{"compound": "Al4PbPt", "space_group": "No. 123", "method": "PET-OMat-S (machine-learned potential)", "remark": "doubtful: it relaxed to a cell whose proportions differ from the given one's by over 8%", "heat of formation [eV per atom]": -0.28}
{"compound": "ordered Cs0.5Rb0.5InBr2", "space_group": "No. 1", "method": "r2SCAN", "heat of formation [eV per atom]": -1.46}
{"compound": "NiVO4", "space_group": "P2/c", "system": "on the lattice of FeVO4", "method": "HSE06", "magnetic moment [μB/atom]": 0.17}
{"compound": "Se4V5", "space_group": "No. 87", "method": "PBEsol", "average DOS within approximately ±0.2 eV of the Fermi level [states/eV per atom]": 0.700, "G_Hill [GPa]": 71.97, "Young's modulus (Voigt–Reuss–Hill average) [GPa]": 181.6, "elastic stiffness c11 [GPa]": 201.7, "elastic stiffness c12 [GPa]": 111.7, "elastic stiffness c13 [GPa]": 75.76}
{"compound": "Ni9AlSn2", "space_group": "P4/mmm", "method": "MACE-MPA-0 (machine-learned potential)", "remark": "without LO-TO splitting", "top zone-centre optical mode [cm^-1]": 294}
{"compound": "Au7Al3", "space_group": "C2/m", "method": "HSE06", "cell volume per atom [Å³/atom]": 17.0}
{"compound": "AgCoTi4", "space_group": "No. 123", "method": "PBEsol+SOC", "average DOS within approximately ±0.2 eV of the Fermi level [states/eV per atom]": 0.675, "largest local magnetic moment (spin contribution) [Bohr magnetons]": 0.429, "magnitude of the largest atomic orbital magnetic moment [Bohr magnetons]": 0.015}
{"compound": "CoO6Pb2Sb", "space_group": "No. 225", "method": "LDA", "average DOS within approximately ±0.2 eV of the Fermi level [states/eV per atom]": 0.595, "spin polarization P close to the Fermi level [%]": -76.98, "largest local magnetic moment (spin contribution) [Bohr magnetons]": 2.718}
{"compound": "Mo3ReS8", "space_group": "P-6m2", "method": "LDA", "average DOS within approximately ±0.4 eV of the Fermi level [states/eV per atom]": 0.318}
{"compound": "pyrite-type GeN2", "space_group": "No. 205", "system": "-3% [111] uniaxial strain", "method": "TASK", "median energy of optical transitions [eV]": 10.14}
{"compound": "Co6BSiGe", "space_group": "P-6", "system": "no spin", "method": "PBEsol", "lattice parameter along the a axis [Å]": 6.297, "c-axis length [Å]": 2.608, "density [g/cm³]": 8.624, "mean distance to the closest neighbouring atom [Å]": 2.186}
{"compound": "Cr2Te3 (chromium(III) telluride)", "space_group": "No. 148", "method": "r2SCAN", "cell volume per atom [Å³/atom]": 25.7, "observed": "Cr2Te3 (P-31c): volume = 24.27 Å³/atom (diffraction)"}
{"compound": "LaMoN3", "space_group": "No. 11", "system": "-1% (001) biaxial strain", "method": "HSE06", "calculated bandgap energy [eV]": 2.33}
{"compound": "MgPb3Se4", "space_group": "No. 215", "method": "PBEsol", "density [g/cm³]": 5.630, "mean distance to the closest neighbouring atom [Å]": 2.730, "lattice parameter along the a axis [Å]": 6.571, "⟨dNN⟩ (Pb site, 4-fold coordination) [Å]": 2.932}
{"compound": "BaCoNi3O8", "space_group": "No. 166", "method": "r2SCAN", "remark": "without LO-TO splitting", "top zone-centre optical mode [cm^-1]": 631}
{"compound": "C12H4F4Br2O2", "space_group": "No. 2", "method": "optPBE-vdW", "remark": "doubtful", "conduction-band effective mass [m_0]": 2.44}